First-principles data

Compound & Space group & Case & experiment & Functional & Remark & Volume per atom [Å^3/atom] \\
\hline
Ba$_{2}$GaVO$_{6}$ & Fm$\bar{3}$m, No. 225 & - & - & PBEsol & - & 12 \\
Y$_{2}$NiZnSi$_{2}$ & Pmm2, No. 25 & at 10 GPa & - & AM05 & doubtful: it relaxed to a cell whose proportions differ from the given one's by over 8% & 16 \\
SrCaMg$_{4}$P$_{2}$As$_{2}$ & Cm, No. 8 & - & - & MS1 & - & 24 \\
B2 PdAl & - & - & - & TM & - & 14 \\
BaCd$_{2}$AgZn & I4mm, No. 107 & - & - & HSE06 & - & 26 \\
TaRh2Al3 & P4/mmm & - & - & r2SCAN & - & 14 \\
ReFe2In & Fm-3m & - & - & SevenNet-0 (machine-learned potential) & - & 14 \\
Mo$_{2}$Ru$_{4}$AgAl & R$\bar{3}$m, No. 166 & -1.2% uniaxial strain along [0001] & - & PET-OMat-S (machine-learned potential) & - & 15 \\
InGa$_{2}$AlP$_{4}$ & Amm2, No. 38 & - & - & PBEsol & - & 21 \\
MnPdNi$_{4}$ & F$\bar{4}$3m, No. 216 & - & - & HSE06 & doubtful & 12 \\
chalcopyrite-type zinc silicon phosphide & - & - & - & PBEsol & - & 19 \\
YAgS2 & C2/m & - & - & PBEsol & - & 22 \\
KAgPbF$_{6}$ & P312, No. 149 & - & - & HSE06 & - & 20 \\
WSnSSe$_{3}$ & Pmn2$_{1}$, No. 31 & - & - & rVV10 & - & 24 \\
In$_{4}$N$_{2}$PSb & P3m1, No. 156 & -2% biaxial strain in the (0001) plane & - & r2SCAN+D3(BJ)-ATM & - & 21 \\
SrMnAs & P4/nmm, No. 129 & - & - & BEEF-vdW & not the ground state & 24 \\
cubic perovskite PTO & - & - & PbTiO3 (P4mm): volume = 12.67 Å³/atom (158 K, diffraction) & TPSS & - & 12 \\
TlAt & Fm-3m & - & - & PET-MAD-S 1.6 (machine-learned potential) & - & 47 \\
Ca1 Co1 Fe1 Si2 & I$\bar{4}$m2 & - & - & LDA & - & 14 \\
MgZnO$_{2}$ & P$\bar{4}$m2, No. 115 & -2% biaxial strain in the (001) plane & - & r2SCAN & - & 12 \\
CsCl-type RhIn & Pm-3m & - & volume = 16.32 Å³/atom (diffraction) & PET-OMat-S (machine-learned potential) & - & 17 \\
ZrNi2P2 & I4/mmm & +0.5% biaxial strain in the (100) plane & - & HSE06 & - & 13 \\
InAl$_{2}$N$_{3}$ & Imm2, No. 44 & - & - & PBEsol & - & 12 \\
MgZnSe$_{2}$ & Pmc2$_{1}$, No. 26 & - & - & HSE06 & - & 25 \\